Simulation summary

When scandium titanium bismuth phosphide (ScTi₃Bi₂P₂) [P3m1] is calculated with PET-MAD-S 1.6 (machine-learned potential), the mean atomic volume is 19.5 Å³/atom.
When ordered ZnS₀.₂₅Se₀.₇₅ [Amm2] is calculated with PET-OMat-S (machine-learned potential), the mean atomic volume is 22.7 Å³/atom.
When the Ti-Co-Al compound TiCo₄Al₃ [P4/mmm] ((110) in-plane biaxial strain of -1.2%) is calculated with r²SCAN, the mean atomic volume is 11.5 Å³/atom.
We ran rVV10 on C₂₆H₁₂Br₄FeO₂S₁₂ [C2/c] ((001) in-plane biaxial strain of +1%) and found that its mean atomic volume is 15.0 Å³/atom. Measurements on unstrained C26H12Br4FeO2S12 (C2/c) find a volume of 15.47 Å³/atom (296 K, diffraction).
We ran GGA-PBEsol on TiRh5 [Cmmm] and found that its mean atomic volume is 13.7 Å³/atom.
When sodium copper selenide (NaCu₃Se₂) [R3̄m] is calculated with GGA-PBEsol, the mean atomic volume is 17.6 Å³/atom.
When the Cr-Mn-Co compound CrMn₂Co [Fm3̄m] ((110) in-plane biaxial strain of +1.6%) is calculated with GGA-PBEsol (remark: doubtful), the mean atomic volume is 11.4 Å³/atom.
When vanadium nickel silicide (VNi₄Si₅) [P3m1] is calculated with HSE, the mean atomic volume is 12.9 Å³/atom.